First-principles data

When Ti4Pd20AgAu11In4 (P4/mmm, #123) is calculated with DFT-r2SCAN (remark: the magnetic order is undecided), the maximum local magnetic moment is 0.33 μ_B, the magnetization is 0.00 T, the spin polarization ratio at the Fermi energy (absolute value) is 0.00 % and the energy by which FM order is favored over the best competing order is -1 meV per magnetic atom.

When Co5As (P4/mmm, #123) is calculated with DFT-r2SCAN, the maximum local magnetic moment is 1.99 μ_B, the magnetization is 1.24 T, the spin polarization ratio at the Fermi energy (absolute value) is 59 % and the energy by which FM order is favored over the best competing order is 5 meV per magnetic atom.

When Ti2Cr2AlC3 (P63/mmc, #194) is calculated with DFT-r2SCAN, the maximum local magnetic moment is 1.75 μ_B, the magnetization is 0.00 T, the spin polarization ratio at the Fermi energy (absolute value) is 0.00 % and the energy by which FM order is favored over the best competing order is -20 meV per magnetic atom.

We ran r2SCAN+U on SrV6O15 (P1) and found that its maximum local magnetic moment is 0.66 μ_B.

We ran r2SCAN+rVV10 on CrMo7S14 (R3) and found that its maximum local magnetic moment is 3.49 μ_B, its magnetization is 0.00 T, its spin polarization ratio at the Fermi energy (absolute value) is 0.00 % and its energy by which FM order is favored over the best competing order is -16 meV per magnetic atom.

We ran DFT-r2SCAN on Co21Al2B6 (Fm-3m) and found that its maximum local magnetic moment is 2.12 μ_B, its magnetization is 1.08 T, its spin polarization ratio at the Fermi energy (absolute value) is 56 % and its energy by which FM order is favored over the best competing order is 26 meV per magnetic atom.

When LiCo2O4 (P2/m, #10) is calculated with DFT-r2SCAN, the maximum local magnetic moment is 0.70 μ_B, the magnetization is 0.00 T, the spin polarization ratio at the Fermi energy (absolute value) is 0.00 % and the energy by which FM order is favored over the best competing order is -13.5 meV per magnetic atom.

When Ca2Ti5O9 (P-1, #2) is calculated with r2SCAN+U, the maximum local magnetic moment is 1.08 μ_B, the magnetization is 0.00 T and the energy by which FM order is favored over the best competing order is -122 meV per magnetic atom.

We ran DFT-r2SCAN on TiMnGe (Pnma) and found that its maximum local magnetic moment is 3.24 μ_B, its magnetization is 0.00 T, its spin polarization ratio at the Fermi energy (absolute value) is 0.00 % and its energy by which FM order is favored over the best competing order is -48.4 meV per magnetic atom.

When Mg7Hg24RhSe32 (P-43m, #215) is calculated with r2SCAN+rVV10, the maximum local magnetic moment is 1.49 μ_B, the magnetization is 0.00 T, the spin polarization ratio at the Fermi energy (absolute value) is 0.00 % and the energy by which FM order is favored over the best competing order is -10 meV per magnetic atom.

When nickel dicyanamide (P42/mnm, #136) is calculated with DFT-r2SCAN, the maximum local magnetic moment is 1.66 μ_B, the magnetization is 0.14 T and the energy by which FM order is favored over the best competing order is 3 meV per magnetic atom. Measurements on NiC4N6 (Pnnm) find an ordered moment of 2.21 μB (for Ni, neutron powder diffraction).

We ran DFT-r2SCAN on Mn3Co (P4/mmm, #123) and found that its maximum local magnetic moment is 3.57 μ_B, its magnetization is 1.06 T, its spin polarization ratio at the Fermi energy (absolute value) is 6 % and its energy by which FM order is favored over the best competing order is -226 meV per magnetic atom.

We ran r2SCAN+rVV10 on tantalum disulfide (P-6c2, #188) (remark: the magnetic order is undecided) and found that its maximum local magnetic moment is 0.30 μ_B, its magnetization is 0.00 T, its spin polarization ratio at the Fermi energy (absolute value) is 0.00 % and its energy by which FM order is favored over the best competing order is 0.0 meV per magnetic atom.

When Ti4CuAu3 (Pmmn, #59) is calculated with DFT-r2SCAN, the maximum local magnetic moment is 0.91 μ_B, the magnetization is 0.00 T, the spin polarization ratio at the Fermi energy (absolute value) is 0.00 % and the energy by which FM order is favored over the best competing order is -11 meV per magnetic atom.

When CrIn2SnAs4 (I-42m) is calculated with HSE06+D3 (remark: the magnetic order is undecided), the maximum local magnetic moment is 3.45 μ_B, the magnetization is 0.22 T and the energy by which FM order is favored over the best competing order is 1 meV per magnetic atom.

When K2GdBr5 (Pnma, #62) is calculated with DFT-r2SCAN (remark: the magnetic order is undecided), the maximum local magnetic moment is 6.99 μ_B, the magnetization is 0.32 T and the energy by which FM order is favored over the best competing order is 0.0 meV per magnetic atom.

When Ag3CrF6 (P21/c, #14) is calculated with DFT-r2SCAN (remark: the magnetic order is undecided), the maximum local magnetic moment is 2.40 μ_B, the magnetization is 0.25 T and the energy by which FM order is favored over the best competing order is 0.0 meV per magnetic atom.

When CoS (R3m) is calculated with DFT-r2SCAN, the maximum local magnetic moment is 0.59 μ_B, the magnetization is 0.00 T, the spin polarization ratio at the Fermi energy (absolute value) is 0.00 % and the energy by which FM order is favored over the best competing order is -6 meV per magnetic atom.

We ran DFT-r2SCAN on GdAg8Hg15CdGa7S32 (P1, #1) (remark: the magnetic order is undecided) and found that its maximum local magnetic moment is 6.96 μ_B, its magnetization is 0.05 T and its energy by which FM order is favored over the best competing order is 0.0 meV per magnetic atom.

We ran r2SCAN+U on Cr2Mo3O12 (R-3) and found that its maximum local magnetic moment is 2.37 μ_B, its magnetization is 0.00 T and its energy by which FM order is favored over the best competing order is -8 meV per magnetic atom.

When CsCo3In4 (R-3m, #166) is calculated with r2SCAN+rVV10 (remark: the magnetic order is undecided), the maximum local magnetic moment is 1.72 μ_B, the magnetization is 0.29 T, the spin polarization ratio at the Fermi energy (absolute value) is 23 % and the energy by which FM order is favored over the best competing order is 0.0 meV per magnetic atom.

When Co7Ge (C2/m, #12) is calculated with DFT-r2SCAN, the maximum local magnetic moment is 2.10 μ_B, the magnetization is 1.66 T, the spin polarization ratio at the Fermi energy (absolute value) is 65 % and the energy by which FM order is favored over the best competing order is 37 meV per magnetic atom.

When AgCuReCl6 (R3, #146) is calculated with r2SCAN+rVV10, the maximum local magnetic moment is 1.73 μ_B, the magnetization is 0.00 T and the energy by which FM order is favored over the best competing order is -21 meV per magnetic atom.

When FeGa3O6 (P-1, #2) is calculated with r2SCAN+U, the maximum local magnetic moment is 3.79 μ_B, the magnetization is 0.00 T and the energy by which FM order is favored over the best competing order is -7 meV per magnetic atom.

We ran r2SCANh on MoGa6Al7Sb6As7O (P1, #1) and found that its maximum local magnetic moment is 2.53 μ_B and its magnetization is 0.07 T.

We ran DFT-r2SCAN on MnAuS2 (R-3m, #166) (remark: the magnetic order is undecided) and found that its maximum local magnetic moment is 3.84 μ_B, its magnetization is 0.58 T, its spin polarization ratio at the Fermi energy (absolute value) is 100 % and its energy by which FM order is favored over the best competing order is 2 meV per magnetic atom.

When Ca5Y4Os3O18 (Pc, #7) is calculated with DFT-r2SCAN, the maximum local magnetic moment is 1.36 μ_B, the magnetization is 0.00 T and the energy by which FM order is favored over the best competing order is -15.1 meV per magnetic atom.

When Gd2S3 (Pnma) is calculated with DFT-r2SCAN (remark: the magnetic order is undecided), the maximum local magnetic moment is 6.99 μ_B, the magnetization is 0.00 T and the energy by which FM order is favored over the best competing order is -2 meV per magnetic atom.

We ran r2SCAN+U+rVV10 on Ni6Ta2Mo2O17 (R32, #155) and found that its maximum local magnetic moment is 1.70 μ_B, its magnetization is 0.00 T and its energy by which FM order is favored over the best competing order is -14 meV per magnetic atom.

When Hf2TaOs (Fm-3m) is calculated with DFT-r2SCAN, the maximum local magnetic moment is 1.05 μ_B, the magnetization is 0.00 T, the spin polarization ratio at the Fermi energy (absolute value) is 0.00 % and the energy by which FM order is favored over the best competing order is -61 meV per magnetic atom.

When nickel tungstate (P2/c, #13) is calculated with r2SCAN+U, the maximum local magnetic moment is 1.70 μ_B, the magnetization is 0.00 T and the energy by which FM order is favored over the best competing order is -7.7 meV per magnetic atom. Measurements on it find an ordered moment of 2.25 μB (single crystal, for Ni, single-crystal neutron diffraction).

When Co2P (Pnma) is calculated with DFT-r2SCAN, the maximum local magnetic moment is 1.23 μ_B, the magnetization is 0.00 T, the spin polarization ratio at the Fermi energy (absolute value) is 0.00 % and the energy by which FM order is favored over the best competing order is -29 meV per magnetic atom.